{"compound": "Cd3SSeTe", "space_group": "Imm2", "system": "(100) face, 8.9 Å film", "method": "LAK", "calculated Eg (direct) [eV]": 1.585}
{"compound": "zirconium titanate", "space_group": "C2/m", "system": "(100) face, 6.1 Å film", "method": "LDA", "calculated Eg (direct) [eV]": 3.578, "measured": "bulk ZrTiO4 (alloy, Pbcn): band gap 3.65 eV (diffuse reflectance at room temperature)"}
{"compound": "Be3ZnS2Se2", "space_group": "R3m", "system": "(11-20) face, 5.4 Å film", "method": "HSE06", "calculated Eg (direct) [eV]": 2.862}
{"compound": "GeBi2Te4", "space_group": "R-3m", "system": "atomically thin sheet, 1 layer", "method": "HSE06", "calculated Eg (direct) [eV]": 1.473, "measured": "bulk GeBi2Te4 (R-3m): band gap 0.23 eV"}
{"compound": "Sn2GeSe6", "space_group": "C2/m", "system": "atomically thin sheet, 2 layers", "method": "HSE06", "calculated Eg (direct) [eV]": 0.874}
{"compound": "Cd2P3I", "space_group": "C2/c", "method": "SCAN", "calculated Eg (direct) [eV]": 1.933, "measured": "Cd2P3I (Cc): band gap 1.83 eV"}
{"compound": "Pb2SSe", "space_group": "R-3m", "system": "(11-20) face, 8.5 Å film", "method": "HSE06@PBE", "calculated Eg (direct) [eV]": 1.760, "measured": "bulk PbS0.5Se0.5 (alloy, Fm-3m): band gap 0.33 eV (300 K)"}
{"compound": "GaAlPSb", "space_group": "R3m", "system": "(11-20) face, 8.3 Å film", "method": "r2SCAN", "calculated Eg (direct) [eV]": 1.484}
{"compound": "MgCdTe2", "space_group": "I-42d", "system": "(110) face, 6.9 Å film", "method": "PBE0@PBE", "calculated Eg (direct) [eV]": 3.401}
{"compound": "beta-RuP4", "space_group": "P-1", "system": "(001) surface, 18.8 Å film", "method": "LDA", "calculated Eg (direct) [eV]": 0.401, "measured": "bulk RuP4 (h, triclinic, P-1): band gap 0.64 eV (powder, 400 to 550 K, thermal gap, twice the resistivity activation energy, resistivity vs temperature)"}
{"compound": "CaMgC2N4", "space_group": "C2/m", "system": "(010) face, 3.4 Å film", "method": "PBE", "calculated Eg (direct) [eV]": 3.957}
{"compound": "W2S3Se", "space_group": "Pm", "system": "atomically thin sheet, 3 layers", "method": "PBE+D3(BJ)", "calculated Eg (direct) [eV]": 1.542}
{"compound": "SnSiO4", "space_group": "P-421m", "system": "(100) face, 4.5 Å film", "method": "LDA", "calculated Eg (direct) [eV]": 2.530}
{"compound": "wurtzite AlP", "space_group": "P63mc", "system": "(11-20) surface, 9.7 Å film", "method": "HSE06@PBE", "calculated Eg (direct) [eV]": 2.677, "measured": "bulk AlP (F-43m): smallest direct gap 3.62 eV (experimental value from Madelung's handbook)"}
{"compound": "ScInAlN3", "space_group": "P3m1", "system": "(11-20) face, 9.4 Å film", "method": "HSE03", "calculated Eg (direct) [eV]": 1.081}
{"compound": "aluminum orthophosphate", "space_group": "I-4", "system": "(100) face, 5.1 Å film", "method": "HSE06@PBE", "calculated Eg (direct) [eV]": 7.311}